1. AlB2-type titanium diboride (P6/mmm): SCAN volume 8.5 Å³ per atom; vs expt.: volume = 8.55 Å³/atom (diffraction)
2. VGeSi (I4mm): r2SCAN volume 13.5 Å³ per atom
3. CdCl2 (R-3m), +0.8% uniaxial strain along [11-20]: PBE+D4 volume 25.4 Å³ per atom; vs expt.: unstrained CdCl2 (R-3m): volume = 24.94 Å³/atom (diffraction)
4. 3C-silver: PET-OMAD-S (machine-learned potential) volume 16.6 Å³ per atom; vs expt.: volume = 17.05 Å³/atom (293 K, diffraction)
5. La3Ca (Pm-3m): PBEsol volume 35.4 Å³ per atom
6. hcp yttrium: r2SCAN volume 33.4 Å³ per atom; vs expt.: volume = 33.79 Å³/atom (diffraction)
7. zinc-blende SiGe (F-43m), at 0.5 gigapascals: PET-OMat-S (machine-learned potential) volume 21.8 Å³ per atom
8. cubic boron arsenide, at 6 gigapascals: PBE+D3(BJ) volume 13.0 Å³ per atom; vs expt.: BAs (F-43m) at ambient pressure: volume = 13.63 Å³/atom (diffraction)
9. cubic perovskite cesium cadmium fluoride (Pm-3m), under biaxial strain of -1% in the (001) plane: r2SCAN volume 17.8 Å³ per atom
10. alpha-Ti (P63/mmc): PET-OMat-S (machine-learned potential) volume 17.3 Å³ per atom; vs expt.: volume = 17.66 Å³/atom (diffraction)
11. AuPt3 (Pm-3m): PBEsol volume 15.5 Å³ per atom
12. zinc-blende cadmium selenide, under biaxial strain of +0.8% in the (001) plane: PBEsol volume 28.4 Å³ per atom; vs expt.: unstrained CdSe (P63mc): volume = 28.05 Å³/atom (diffraction)
13. TiSiC2 (P3m1), uniaxial strain ε = +0.75% along [11-20]: PET-MAD-S 1.6 (machine-learned potential) volume 11.8 Å³ per atom
14. hexagonal close-packed zinc: PBEsol volume 14.1 Å³ per atom; vs expt.: volume = 15.21 Å³/atom (diffraction)
15. LiLu (Pm-3m): PBEsol volume 23.0 Å³ per atom
16. WNbAlC (P-6m2): LDA volume 13.5 Å³ per atom
17. AlInSb2 (P-4m2): LDA volume 30.6 Å³ per atom
18. Al2CaGe2 (P-3m1): AM05 volume 21.3 Å³ per atom; vs expt.: volume = 21.68 Å³/atom (293 K, diffraction)
19. D022 Ga3Ta, under biaxial strain of +2.4% in the (001) plane: PET-MAD-S 1.6 (machine-learned potential) volume 16.0 Å³ per atom; vs expt.: unstrained Ga3Ta (I4/mmm): volume = 16.05 Å³/atom (diffraction)
20. RuIrCuAg (P4mm): PBE volume 14.6 Å³ per atom
21. ZrMo2CN2 (P3m1): PET-OMat-S (machine-learned potential) volume 10.9 Å³ per atom
22. cubic rhenium trioxide (Pm-3m), uniaxial strain ε = -1.5% along [110]: PET-OMAD-S (machine-learned potential) volume 13.1 Å³ per atom; vs expt.: unstrained ReO3 (Pm-3m): volume = 13.02 Å³/atom (diffraction)
23. cubic boron nitride: PBE+D3 volume 5.9 Å³ per atom; vs expt.: volume = 5.91 Å³/atom (diffraction)
24. fcc calcium (Fm-3m), under biaxial strain of -1% in the (111) plane: MEAM (force field) volume 42.9 Å³ per atom; vs expt.: unstrained Ca (Fm-3m): volume = 43.34 Å³/atom (diffraction)
25. ZnAlInSe4 (I-4): rev-vdW-DF2 volume 25.8 Å³ per atom
26. HgCdS2 (P3m1): r2SCAN volume 25.8 Å³ per atom
27. NaAlSi (P4/nmm): PBEsol volume 20.5 Å³ per atom; vs expt.: volume = 21.03 Å³/atom (diffraction)
28. RuTaGe (P4/nmm): PBEsol volume 15.6 Å³ per atom
29. AlNiRuTa (P4mm): PBEsol volume 13.8 Å³ per atom
30. zinc-blende ZnS, at 5 gigapascals: rSCAN volume 18.4 Å³ per atom; vs expt.: ZnS (F-43m) at ambient pressure: volume = 19.78 Å³/atom (diffraction)
31. otavite (CdCO3) (R-3c): PET-OMAD-S (machine-learned potential) volume 11.4 Å³ per atom; vs expt.: volume = 11.39 Å³/atom (diffraction)
32. CsCl-type SiRu (Pm-3m): r2SCAN volume 12.4 Å³ per atom